crystal  symmetry  system  theory  remark  top zone-centre optical mode [1/cm]  experimental value
K$_{6}$H$_{4}$IBr  C2/m  -  r²SCAN  without LO-TO splitting  697  -
NiAl$_{4}$Si  P4/mmm  -  PET-OMat-S (machine-learned potential)  without LO-TO splitting  327  -
CrMo2Fe6Si3  Immm  -  PBEsol  without LO-TO splitting  382  -
Ti$_{2}$V$_{2}$Ir  I4/mmm  -  PBEsol  without LO-TO splitting  330  -
Ge7C  Amm2  -0.8% biaxial strain in the (001) plane  PBEsol  without LO-TO splitting  530  -
sodium zirconate  C2/c  on the lattice of Na2TiO3  PBEsol  without LO-TO splitting  759  -
Fe2C  I4/mcm  -  r²SCAN  without LO-TO splitting  458  -
Sc2O2S  C2/c  -  PBEsol  without LO-TO splitting  610  -
TiSi$_{3}$O$_{8}$  P2/m  -  r²SCAN  without LO-TO splitting  953  -
Cu$_{2}$CdSiSe$_{2}$Te$_{2}$  Fmm2  -  PET-OMAD-S (machine-learned potential)  without LO-TO splitting  372  -
Mg$_{4}$STe$_{3}$  Cm  +1% biaxial strain in the (001) plane  PBEsol  without LO-TO splitting  321  -
3R-YCuO$_{2}$  -  +4.5% shear strain between [11-20] and [1-100]  PBEsol  without LO-TO splitting  675  -
HfNbSi$_{2}$O$_{7}$  C2  -  CHGNet 0.3.0 (machine-learned potential)  doubtful: it relaxed to a cell whose proportions differ from the given one's by over 8%; without LO-TO splitting  1058  -
Cs$_{5}$AgCl$_{4}$  I4/mmm  +1.6% uniaxial strain along [001]  r²SCAN  without LO-TO splitting  127  -
HfPd2Cu  P4/mmm  -  LDA  without LO-TO splitting  208  -
In$_{2}$TaAsO$_{8}$  Cmmm  -  r²SCAN+D3(BJ)  without LO-TO splitting  839  -
RuPt$_{2}$  P$\bar{3}$m1  -  r²SCAN  without LO-TO splitting  205  -
Pb3Sn3S4Se2  P3m1  -  PET-OMat-S (machine-learned potential)  without LO-TO splitting  220  -
TaWGe$_{2}$Si$_{2}$  C2/m  -  PBEsol  without LO-TO splitting  355  -
Ba$_{4}$N$_{2}$FBr  R$\bar{3}$m  -  PBEsol0  without LO-TO splitting  441  -
Cs$_{2}$HgPbS$_{4}$  C2  -  r²SCAN  without LO-TO splitting  339  -
HfTiOS  P63mc  -  MACE-MPA-0 (machine-learned potential)  doubtful: it relaxed to a cell whose proportions differ from the given one's by over 8%; without LO-TO splitting  303  -
CsCl-type PdAl  -  +2.4% biaxial strain in the (001) plane  SG4  doubtful: the k-mesh, or the interpolation on it, may be too coarse; without LO-TO splitting  235  -
Ta2Ge  I4/mmm  on the lattice of Ta2Sn  PBEsol  without LO-TO splitting  151  -
cubic ZrO2  Fm-3m  -  HSE06  without LO-TO splitting  580  ZrO2 (monoclinic, P21/c): highest zone-centre phonon = 753 cm⁻¹ (powder, Raman spectroscopy)
InGa$_{4}$As$_{2}$Sb$_{3}$  Imm2  +2% biaxial strain in the (001) plane  r²SCAN  without LO-TO splitting  243  -
chalcopyrite zinc tin arsenide  -  +1% biaxial strain in the (001) plane, other dimensions held  optPBE-vdW  without LO-TO splitting  213  -
In$_{3}$AlS$_{6}$  Cm  +1.2% shear strain between [100] and [010]  r²SCAN+D3(BJ)  without LO-TO splitting  544  -
Mo$_{2}$IrSi$_{3}$  P4/mmm  +1% biaxial strain in the (110) plane  HSE03  without LO-TO splitting  370  -
K2Ag2ThS4  C2/m  -1.6% uniaxial strain along [100]  HSE06  without LO-TO splitting  288  -
half-Heusler MnCoTe  -  +3% uniaxial strain along [111], other dimensions held  PET-OMat-S (machine-learned potential)  without LO-TO splitting  219  -
Al4BP5  R3m  on the lattice of Al4BAs5  PET-OMAD-S (machine-learned potential)  without LO-TO splitting  636  -